Computed values

hexagonal BaAgP (space group #187) / MS-PBEl / atomic volume 26.5 Å3/atom; vs experimental value: BaAgP (P63/mmc): volume 25.76 Å³/atom (diffraction)
BaPdNiGa (space group R3m) / DFT (LDA) / atomic volume 21.1 Å3/atom
monoclinic Sc$_{3}$RuPt$_{2}$ (space group #12) / HISS / atomic volume 17.0 Å3/atom
tetragonal Ga$_{2}$AlAs$_{3}$ (space group #119), under biaxial strain of -1% in the (001) plane / DFT-r2SCAN / atomic volume 22.5 Å3/atom
tetragonal B$_{3}$N$_{2}$P (space group #119), ε_[110] = -0.8%, uniaxial / GAM / atomic volume 7.7 Å3/atom
tetragonal GePbCSn (space group #115) / BEEF-vdW / atomic volume 24.8 Å3/atom
trigonal Rb$_{2}$PtC$_{2}$ (space group #164) / DFT-HSE06 / atomic volume 26.7 Å3/atom; vs experimental value: volume 26.08 Å³/atom (diffraction)
rhombohedral RbBrF$_{2}$ (space group #166), under biaxial strain of -2.25% in the (0001) plane / SevenNet-l3i5 (machine-learned potential) / atomic volume 27.8 Å3/atom